Calculated properties

formula  space group  case  method  remark  result  measured
HfO2  P42/nmc  +5.4% shear strain between [001] and [110]  r2SCAN  -  strain energy 1.925 meV/atom; shear stress component 1.055 GPa  -
Cs2Mg2Au2Se3S  Cm  -  PBEsol  -  Voigt–Reuss–Hill shear modulus 9.74 GPa; polycrystalline Young's modulus (Hill) 25.49 GPa; largest normal-mode wavenumber at the simulation cell's Brillouin-zone center 348.0 cm⁻¹; mixing energy relative to CsMgAuS₂ and CsMgAuSe₂ in the Cmme structure 1.373 meV/atom; Poisson's ratio (Voigt–Reuss–Hill average) 0.308; isotropic aggregate V_P 2.472 km/s  -
Cu₂HgIn₂Se₅  Cm, #8  -  optB86b-vdW  doubtful: it includes the strain energy of another functional's geometry  formation energy from the elements -0.3 eV atom⁻¹  -
CaAl₂Ge₂  P3̄m1, #164  -  HSE06  -  mean atomic volume 22 A^3/atom  volume 21.68 Å³/atom (293 K, diffraction)
TiWCu  P4/nmm, #129  (110)-plane biaxial strain: +3.6%  LAK  -  DOS near E_F (about ±0.2 eV) 0.489 states/eV per atom  -
1T-HfTe₂  P3̄m1, #164  under an applied pressure of 1 GPa  LDA  without LO-TO splitting  highest Γ-point phonon frequency 190 cm⁻¹  -
Hf3Pd2  I4/mmm  -  r2SCAN  -  length of lattice vector a 3.381 Å; lattice parameter c 16.70 Å; mass per unit volume 13.02 g/cc; average nearest-neighbour interatomic distance 2.814 Å; mean interatomic distance between hafnium and its 8 nearest neighbouring atoms 2.986 Å  -
SiTe  Cmc2₁, #36  (010)-plane biaxial strain: -2%  PBEsol on HSE06 bands+SOC  -  one-third of the trace of the electron mobility tensor at 300 K 397.6 cm² V⁻¹ s⁻¹; electron mobility at 300 K averaged over directions in the strained plane 364.8 cm² V⁻¹ s⁻¹; electron mobility μ_⊥ (perpendicular to the strained plane, T = 300 K) 463.1 cm² V⁻¹ s⁻¹; orientation-averaged mobility of holes at 300 K 17.54 cm² V⁻¹ s⁻¹; hole mobility at 300 K averaged over directions in the strained plane 23.23 cm² V⁻¹ s⁻¹; μ_h,⊥ (⊥ to strained plane, T = 300 K) 6.162 cm² V⁻¹ s⁻¹  -
Mg₂ZnAl  P6₃/mmc, #194  -  LDA  doubtful: it includes the strain energy of another functional's geometry  formation energy from the elements 0.0 eV atom⁻¹  -
Ag4TiTe4  I-42m  -  GAM  -  frequency of the lowest Γ-point optical mode (negative values denote imaginary frequencies) 27.37 cm⁻¹  -
Mg₃Sc₂Os  P4/mmm, #123  -  r2SCAN  without LO-TO splitting  highest Γ-point phonon frequency 308 cm⁻¹  -
ZrWIr₆  P4/mmm, #123  in the unit cell of TaWIr₆  mBEEF  -  DOS near E_F (about ±0.2 eV) 0.338 states/eV per atom  -
MgCd4Se2Te3  R3m  at 4 GPa  LDA  -  computed electronic band gap 0.4 eV  -
Pb₂FeNbO₆  P4/mmm, #123  -  HSE06  -  magnetic moment 0.5 μB/atom  -
AlGa₂P₃Ge₃S₃  P31m, #157  -  HSE06+D3(BJ)  -  bulk modulus K 43 GPa  -
ZrRu2In  Fm-3m  -  rSCAN  -  computed electronic band gap 0.0 eV  -
ordered LiIn₀.₅Ga₀.₅S₂  I4̄, #82  -  r2SCAN+D3(BJ)-ATM  -  mean atomic volume 21 A^3/atom  -
CdNi₂Ga  P4/mmm, #123  -  r2SCAN  -  mean atomic volume 13 A^3/atom  -
Ta₄GaSiN₂  P6̄m2, #187  -  PBEsol  -  mean atomic volume 13 A^3/atom  -
InGaS₂Se  Cmc2₁, #36  uniaxially strained by -0.75% along [010]  rVV10  -  strain energy 0.161 meV/atom; uniaxial tensile stress (negative in compression) -0.289 GPa  -
BeZn₅S₃Te₃  P3m1, #156  -  PET-OMAD-S (machine-learned potential)  -  bulk modulus K 60 GPa  -
SrGa₄O₇  C2/c, #15  -  RS-DDH  -  computed minimum vertical band gap 5.777 eV  -
TaTiN  P-3m1  -  OFR2  -  DOS near E_F (about ±0.2 eV) 0.314 states/eV per atom  -
RbTlPb₂Cl₆  R3, #146  -  mTASK  -  computed electronic band gap 4.6 eV  -